[SevenNet-l3i5 (machine-learned potential)] rhombohedral Au3TaSe3S (space group No. 160): volume = 30.4 Å³ per atom
[PET-MAD-S 1.6 (machine-learned potential)] rhombohedral CuInSSe (space group No. 160): volume = 22.6 Å³ per atom
[WC] AlSb (space group F-43m): volume = 29.6 Å³ per atom [experimental value: volume = 28.86 Å³/atom (diffraction)]
[WC] hexagonal In2GaAlO6 (space group No. 187): volume = 11.4 Å³ per atom
[PBEsol] Li4Ti2PbSiO10 (space group P-4m2): volume = 11.2 Å³ per atom
[GFN1-xTB (tight binding)] rutile titanium dioxide (space group No. 136), -1.5% biaxial strain in the (001) plane: volume = 9.1 Å³ per atom [experimental value: unstrained TiO2 (P42/mnm): volume = 10.41 Å³/atom (diffraction)]
[RPBE] trigonal GeSi2 (space group No. 156): volume = 22.3 Å³ per atom
[vdW-DF-cx] cubic Na2NiF6 (space group No. 225): volume = 12.3 Å³ per atom
[PBE] tetragonal Pb6S3Se2Te (space group No. 123), at 2 GPa: volume = 29.0 Å³ per atom
[PBEsol] monoclinic Y2HfGeO7 (space group No. 8): volume = 14.9 Å³ per atom
[PBEsol] Au (space group Fm-3m): volume = 17.0 Å³ per atom [experimental value: volume = 16.96 Å³/atom (diffraction)]
[PBEsol] orthorhombic HfZr2TiO8 (space group No. 21), -2% uniaxial strain along [100]: volume = 13.4 Å³ per atom
[PBEsol] orthorhombic Au4CuIn2Sn (space group No. 25), at 12 GPa: volume = 17.4 Å³ per atom
[r²SCAN] tetragonal indium monoselenide (space group No. 140): volume = 28.3 Å³ per atom
[PBE+D3(BJ)] demicheleite-(Cl) (BiSCl) (space group Pnma): volume = 25.2 Å³ per atom [experimental value: volume = 25.79 Å³/atom (diffraction)]
[PET-OMat-S (machine-learned potential)] KSnI2Br (space group Amm2), at 3 GPa: volume = 40.7 Å³ per atom